Calculated properties

compound; symmetry; case; functional; remark; result; observed
ordered Sn0.25Si0.25Ge0.5; R3m, no. 160; +1% biaxial strain in the (0001) plane; PBE; -; volume per atom 26.2 Å³ per atom; -
SnCuO2; Pm; -; PBE; -; "mass per unit volume 6.503 g/cm3; ⟨dNN⟩ 2.037 Å; unit cell dimension a 4.598 Å; lattice parameter b 3.353 Å; length of lattice vector c 10.71 Å; conventional unit cell angle β 96.25 deg"; -
Li2SrTa2O7; I4/mmm; -; LAK; -; orientationally averaged effective hole mass (harmonic average) 1.545 m₀; -
1T-SnSe2; -; -1.5% uniaxial strain along [1-100]; SevenNet-0+D3(BJ) (machine-learned potential); -; volume per atom 24.8 Å³ per atom; unstrained SnSe2 (P-3m1): volume = 25.64 Å³/atom (diffraction)
PbAl2ZrO6; I-42m, no. 121; -; SevenNet-0 (machine-learned potential); -; enthalpy of formation -2.57 eV per atom; -
TaNbAsP; Imm2, no. 44; -0.8% uniaxial strain along [010]; r2SCAN; -; volume per atom 16.6 Å³ per atom; -
Cs2TiCl3Br3; R3m, no. 160; at 3 GPa; HSE06; -; theoretical Eg (direct) 2.706 eV; -
Ga2AlPAs2; I-4m2, no. 119; +1% biaxial strain in the (001) plane; PBE; -; out-of-plane strain normal to (001) -0.878 %; -
Nb3Se4; P63/m; on the lattice of Nb3Te4; PBEsol; -; "single-crystal elastic constant C33 88.66 GPa; single-crystal elastic constant C44 38.21 GPa; Hill-averaged Poisson ratio 0.141; longitudinal wave speed cL in a polycrystal 3.171 km/s; speed of sound (shear waves, polycrystal) 2.050 km/s; Debye temperature ΘD from the average sound velocity 228.2 K"; -
Pb5CdTe6; C2/m, no. 12; -; PBEsol; -; "shortest bond length from Cd to its first coordination sphere 3.052 Å; distance from cadmium to the furthest atom in its first coordination sphere 3.078 Å"; -
fluorite TiO2; Fm-3m, no. 225; -; optB88-vdW; doubtful: it includes the strain energy of another functional's geometry; enthalpy of formation -3.09 eV per atom; TiO2 (rutile, P42/mnm): formation enthalpy = -944.6 kJ/mol (298.15 K)
Mo4CP2; P-62m; -; PBE; -; "mass per unit volume 8.129 g/cm3; ⟨dNN⟩ 2.207 Å; unit cell dimension a 10.05 Å; length of lattice vector c 3.206 Å; average distance from the Mo site to its first coordination shell 2.130 Å"; -